Crystal	Symmetry	Case	Functional	Remark	Result	experiment
K3Ag2AuAs2	P1	-	PET-OMat-S (machine-learned potential)	-	transverse elastic wave velocity in the polycrystal 1.336 km s⁻¹; θ_D from the mean sound velocity 145.1 K	-
ZrSn2O6	P-31m	-	DFT (PBEsol)	-	atomic volume 12.2 Å³ per atom	-
Ti4MoGeSi2	Cmcm	-	r2SCAN meta-GGA	-	formation energy per atom -0.50 eV/atom	-
Ti3WCoAl5	P4mm	-	PET-OMat-S (machine-learned potential)	-	atomic volume 15.1 Å³ per atom	-
spinel trisilicon tetranitride	-	under biaxial strain of +1.5% in the (111) plane	MACE-MPA-0 (machine-learned potential)	-	atomic volume 8.7 Å³ per atom	unstrained Si3N4 (P63/m): volume 10.42 Å³/atom (diffraction)
YZn2Sn2	P4/nmm	-	DFT (PBEsol)	-	D_calc 6.904 g/cm³; average distance from each atom to its closest neighbor 2.754 Å; cell length a 4.406 Å; unit-cell edge length c 11.33 Å; mean distance between the Zn site and its first-shell neighbors 2.687 Å	-
CuNi2In	I-4m2	-	AM05	-	theoretical E_gap 0.00 eV	-
Mn2Rh3Ge	P-3m1	-	r2SCAN meta-GGA	without LO-TO splitting	highest phonon wavenumber at q = 0 (without LO–TO splitting) 259 cm-1	-
CrHf2NbN4	C2/m	-	r2SCAN meta-GGA	-	density of states within about 0.2 eV of the Fermi energy 0.390 states/eV per atom; spin polarization near the Fermi level 20.87 %; maximum local spin moment 2.455 μ_B	-
Cs2CuAuCl2Br4	I4/mmm	uniaxial [100] strain of -3%, laterally clamped	PBE0	-	theoretical E_gap 1.77 eV	-
cesium tribromocuprate(II)	I4/mmm	[001] axis strained uniaxially by +2.4%	r2SCAN meta-GGA	-	atomic volume 31.4 Å³ per atom	unstrained CsCuBr3 (C2221): volume 30.98 Å³/atom (diffraction)
Ta2CrSi2C5	P3m1	-	HSE06 hybrid DFT	doubtful: it includes the strain energy of another functional's geometry	formation energy per atom 0.12 eV/atom	-
Ru7Ag	Fmm2	-	DFT (PBEsol)	-	D_calc 12.36 g/cm³; average distance from each atom to its closest neighbor 2.617 Å; cell length a 5.400 Å; b 8.621 Å; unit-cell edge length c 9.409 Å; average distance from the Ru site to its 12 nearest neighbors 2.684 Å	-
scandium orthoniobate	C2/c	-	GW (G0W0@r²SCAN)	-	theoretical E_gap 5.01 eV	ScNbO4 (P2/c): optical gap 4.8 eV (from a fit with excitons, not a Tauc plot, at room temperature, by diffuse reflectance, on a powder)
W2Ru5Ir	Amm2	-	r2SCAN meta-GGA	-	compression modulus 343 GPa	-
Pd2Pt6Ga	Imm2	-	vdW-DF-cx	doubtful: it includes the strain energy of another functional's geometry	formation energy per atom -0.21 eV/atom	-
Li3SbO4	C2/m	-	optPBE-vdW	-	atomic volume 9.8 Å³ per atom	Li3SbO4 (P2/c): volume 9.49 Å³/atom (293 K, diffraction)
SrH2F4	Fddd	-	r2SCAN meta-GGA	-	transverse elastic wave velocity in the polycrystal 2.216 km s⁻¹; θ_D from the mean sound velocity 321.9 K	-
Ga5ScN6	Pmm2	-	PET-OMat-S (machine-learned potential)	without LO-TO splitting	highest phonon wavenumber at q = 0 (without LO–TO splitting) 671 cm-1	-
Sr2CdO3	I4/mmm	-	MS2	-	effective mass of electrons 0.33 m0	-
FeCo4Cu3	Pmmm	under biaxial strain of +3% in the (100) plane	PBEsol+SOC	-	net magnetic moment μ 1.16 μB per atom	-
ZrNb3CrN5	Imm2	-	DFT (PBEsol)	-	atomic volume 10.4 Å³ per atom	-
Lu2Ge2O5	P-3m1	-	DFT-LDA	-	atomic volume 13.5 Å³ per atom	-
SrPtCuGa2	P4/nmm	-	DFT (PBEsol)	-	formation energy per atom -0.59 eV/atom	-
ZnMoO4	I41/a	-	r2SCAN meta-GGA	-	formation energy per atom -1.94 eV/atom	ZnMoO4 (P-1): formation enthalpy -1139.7 kJ/mol
Ag2ZnSiSSe3	Cm	Cm ordering, 50% unlike pairs	PET-OMAD-S (machine-learned potential)	-	total energy minus that of the Cm configuration in which 67% of pairs are unlike -18.12 meV atom⁻¹	-
Ba3Sr3Pb2SbGe3	C2	under biaxial strain of +1% in the (010) plane	HSE12s	-	density of states within about 0.4 eV of the Fermi energy 0.458 states/eV per atom	-
CoPtSi	P4/nmm	[001] axis strained uniaxially by -2.25%	DFT (PBEsol)	-	density of states within about 0.2 eV of the Fermi energy 0.764 states/eV per atom; energy relative to the unstrained structure 3.964 meV atom⁻¹; uniaxial stress (tension positive) -4.711 GPa	-
Hg3Mg5S7Se	P3m1	-	PET-MAD-S 1.6 (machine-learned potential)	without LO-TO splitting	highest phonon wavenumber at q = 0 (without LO–TO splitting) 382 cm-1	-
Ge7Si	Cm	-	DFT (PBEsol)	-	theoretical E_gap 0.19 eV	-
Cs3NbSe2Te2	Fmm2	-	r²SCAN+rVV10+SOC	-	effective mass of electrons 0.99 m0	-
Mn2IrRh2PtAl2	P-4m2	-	DFT (PBEsol)	without LO-TO splitting	highest phonon wavenumber at q = 0 (without LO–TO splitting) 349 cm-1	-